Compound & Symmetry & System & observed & Functional & Remark & Result \\
\hline
Ca$_4$ZnO$_5$ & I4/mmm, no. 139 & uniaxially strained by +1.5% along [001] & - & PET-MAD-S 1.6+D3(BJ) (machine-learned potential) & - & energy relative to the unstrained cell 1.819 meV/atom; uniaxial stress, positive in tension 2.934 GPa \\
Pt$_2$Si$_3$C$_3$Sn$_2$ & P3m1, no. 156 & biaxial ε$_∥$ = -1.2%, (11$\bar{2}$0) plane & - & r2SCAN meta-GGA & - & density of states within about 0.2 eV of the Fermi level 0.235 states/eV per atom \\
LaGe3 & Pm-3m & - & - & AM05 & - & calculated band gap 0.00 eV \\
Ni$_3$Sn$_4$ & C2/m, no. 12 & uniaxially strained by -0.5% along [010] & - & PET-MAD-S 1.6 (machine-learned potential) & - & energy relative to the unstrained cell 0.160 meV/atom; uniaxial stress, positive in tension -0.551 GPa \\
Hf$_2$NbCN$_2$ & Imm2, no. 44 & - & - & r2SCAN meta-GGA & - & density of states within about 0.2 eV of the Fermi level 0.285 states/eV per atom \\
MnP-type PtSi & - & +3% strain along the [001] axis, no transverse cell relaxation & - & revPBE & - & density of states within about 0.2 eV of the Fermi level 0.278 states/eV per atom; energy relative to the unstrained cell 10.87 meV/atom; uniaxial stress, positive in tension 6.845 GPa \\
GeSn5N8 & Pm & - & - & SevenNet-0 (machine-learned potential) & - & lowest optical phonon at the zone centre (negative if imaginary) 55.17 cm⁻¹ \\
HgZn$_2$Sn$_3$P$_6$ & P$\bar{4}$m2, no. 115 & biaxial ε$_∥$ = -3%, (001) plane & - & GGA-PBE & doubtful: the gap is so narrow that the bands may be crossed or inverted & calculated band gap 0.08 eV \\
KLaZr$_2$O$_6$ & I$\bar{4}$2m, no. 121 & - & - & DFT-LDA & - & lattice constant a 5.658 Å; lattice constant c 8.331 Å; density 5.685 g/cm³; mean distance to the nearest neighbour 2.173 Å; shortest distance from La to its first shell of neighbours 2.406 Å; longest distance from La to its first shell of neighbours 2.406 Å \\
HfZrO4 & R-3m & - & - & GGA-PBEsol & - & volume 10.7 Å³ per atom \\
Mo$_2$RhNiAl$_4$ & R$\bar{3}$m, no. 166 & at 8 GPa & - & WC & - & calculated band gap 0.00 eV \\
Sr2LaRuO6 & R-3 & - & - & GGA-PBEsol & not the ground state & density 5.852 g/cm³; mean distance to the nearest neighbour 2.104 Å; lattice constant a 5.996 Å; lattice constant c 13.98 Å \\
Pt$_3$Fe & P4/mmm, no. 123 & - & Pt3Fe (phase not stated): ordered moment 3.3 μB (for Fe) & GGA-PBEsol & - & density of states within about 0.4 eV of the Fermi level 0.985 states/eV per atom; largest spin moment on one atom 3.294 μB \\
stannite-type Ag₂ZnGeS₄ & - & - & - & SevenNet-0 (machine-learned potential) & - & volume 22.1 Å³ per atom \\
Mo3Sb7 & Im-3m & +1.5% uniaxial strain along [111], other dimensions held & - & r2SCAN meta-GGA & - & density of states within about 0.4 eV of the Fermi level 0.817 states/eV per atom; energy relative to the unstrained cell 3.004 meV/atom; uniaxial stress, positive in tension 2.965 GPa \\
cubic SrTiO$_3$ & Pm$\bar{3}$m, no. 221 & biaxial ε$_∥$ = +1%, (110) plane & unstrained SrTiO3 (Pm-3m): volume 11.91 Å³/atom (diffraction) & GGA-PBE & - & volume 12.4 Å³ per atom \\